Simulation summary

1. NaNbSeS [P-6m2, hexagonal], uniaxial strain ε = -2.25% along [0001]: DFT-LDA hole effective mass m_h* harmonically averaged over directions 0.615 m_e, strain energy 3.864 meV per atom, uniaxial stress (+ tensile, − compressive) -2.842 GPa
2. Sr₂MnFeO₆ [P4/mmm, tetragonal]: GGA-PBE mean atomic volume 11 Å3/atom
3. MnS₂ [Fd-3m, cubic], uniaxial strain ε = +0.75% along [111]: GGA-PBE calculated band gap E_g 0.0 eV [experimental value: unstrained MnS2 (Pa-3): band gap 2.0 eV (approximate value quoted from Zhou et al.)]
4. Cs2PtC2 [P-3m1]: TPSS mean atomic volume 30 Å3/atom [experimental value: volume 28.71 Å³/atom (diffraction)]
5. NbCo₂Al [P4/mmm, tetragonal]: MACE-MPA-0 (machine-learned potential) second-order elastic constant C44 87.46 GPa, ν_VRH 0.311, v_L (polycrystal) 6.484 km s⁻¹, S-wave velocity of the polycrystalline material 3.394 km s⁻¹, Debye temperature from elastic constants 480.3 K
6. CaZrO₂I₂ [P4mm, tetragonal]: DFT-LDA mean atomic volume 21 Å3/atom
7. Sr₂RhO₄ [I4/mmm, tetragonal], P = 15 GPa: GGA-PBEsol net spin moment 0.0 μB/atom
8. nickeline (NiAs) [P6₃/mmc, hexagonal], P = 5 GPa: GGA-PBEsol mean atomic volume 14 Å3/atom [experimental value: NiAs (P63/mmc) at ambient pressure: volume 14.07 Å³/atom (diffraction)]
9. CaZrO₃ [P3m1, trigonal]: SevenNet-l3i5+D3(BJ) (machine-learned potential) (remark: without LO-TO splitting) highest-frequency Γ mode without LO–TO splitting 625 1/cm
10. ordered Hf₀.₅Zr₀.₅Br₂Cl₂ [P2, monoclinic]: CHGNet 0.3.0+D3(BJ) (machine-learned potential) mean atomic volume 28 Å3/atom
11. Sr₂AlNbO₆ [P4/mmm, tetragonal]: mBJ (remark: doubtful) m_e* 0.51 m_e
12. TaNbMo2Co8 [P3m1], -1% uniaxial strain along [1-100]: GGA-PBEsol unit-cell edge length a 4.624 Å, lattice constant c 7.631 Å, D_calc 10.95 g cm⁻³, average nearest-neighbor distance ⟨d_NN⟩ 2.424 Å, shortest Mo–X distance (X in the first shell) 2.671 Å, longest Mo bond length in the first coordination shell 2.819 Å
13. AsNbO4 [Cmmm]: MACE-MPA-0 (machine-learned potential) compression modulus 137 GPa
14. Na₂CuNbO₄ [P-6m2, hexagonal]: GGA-PBEsol electronic DOS in a window of about ±0.2 eV centered on the Fermi energy 0.212 states/eV per atom
15. ordered Ta₁.₅Nb₀.₅O₅ [Pmm2, orthorhombic], biaxial ε_∥ = +1.5%, (001) plane: GGA-PBE longest Ta bond length in the first coordination shell 2.496 Å, ε_zz (z normal to the (001) plane) -0.864 %
16. Cs₂NiF₆ [Fm-3m, cubic]: PBE0 calculated direct band gap 5.269 eV
17. WCo3 [Pm-3m]: GGA-PBE (remark: without LO-TO splitting) highest-frequency Γ mode without LO–TO splitting 253 1/cm
18. La₂YAl₃O₉ [Cmmm, orthorhombic], biaxial ε_∥ = +2.4%, (001) plane: GGA-PBE mean atomic volume 11 Å3/atom
19. ZrMoN₂ [R-3m, rhombohedral]: GGA-PBE unit-cell edge length a 3.198 Å, lattice constant c 15.04 Å, D_calc 8.051 g cm⁻³, average nearest-neighbor distance ⟨d_NN⟩ 2.228 Å
20. GaSe, sheet, -0.8% biaxial strain in its plane: PET-MAD-S 1.6 (machine-learned potential) frequency of the lowest Γ-point optical mode (negative values denote imaginary frequencies) 53.64 1/cm
21. ScTaO₄ [P-4m2, tetragonal]: GGA-PBEsol mean atomic volume 10 Å3/atom
22. KO₄Cl [F-43m, cubic]: PBE+D3 mean atomic volume 18 Å3/atom [experimental value: volume 17.37 Å³/atom (diffraction)]
23. ordered GaP₀.₅Sb₀.₅ [P3m1, trigonal]: PET-OMAD-S (machine-learned potential) compression modulus 61 GPa
24. γ-TaNO, uniaxial strain ε = -0.8% along [100]: MACE-MPA-0 (machine-learned potential) mean atomic volume 14 Å3/atom [experimental value: unstrained TaNO (C2/m): volume 13.51 Å³/atom (diffraction)]
25. β-Ge₃N₄ [P6₃/m, hexagonal], uniaxial strain ε = +1.5% along [1-100]: GGA-PBEsol mean atomic volume 12 Å3/atom
26. CsTlBr₃ [Pm-3m, cubic], uniaxial strain ε = +1.5% along [110]: GGA-PBE mean atomic volume 41 Å3/atom
27. ferroelectric orthorhombic ZrO₂, P = 8 GPa: GGA-PBE unit-cell edge length a 5.251 Å, length of lattice vector b 5.040 Å, lattice constant c 5.057 Å, D_calc 6.116 g cm⁻³, average nearest-neighbor distance ⟨d_NN⟩ 2.062 Å, average nearest-neighbor distance at the 7-coordinate Zr site 2.152 Å [experimental value: ZrO2 (Pca21): a = 5.26, b = 5.068, c = 5.077 Å (diffraction, on the paper's own axes); ZrO2 (phase not stated) at ambient pressure: density 6.1 g/cm³ (ceramic, approximate value)]
28. CoHfF₆ [Fm-3m, cubic]: DFT-LDA net spin moment 0.4 μB/atom
29. HfZr2N3 [Cmcm], -3% biaxial strain in the (001) plane: GGA-PBEsol mean atomic volume 11 Å3/atom
30. AlB₅N₆ [P3m1, trigonal], uniaxial strain ε = -2% along [1-100]: GFN1-xTB (tight binding) mean atomic volume 7 Å3/atom
31. Ca2Si3C [R32]: DFT-LDA (remark: doubtful: it includes the strain energy of another functional's geometry) E_form -0.2 eV atom⁻¹
32. ordered In₀.₅Ga₀.₅N [R3m, rhombohedral]: revPBE+D3 mean atomic volume 14 Å3/atom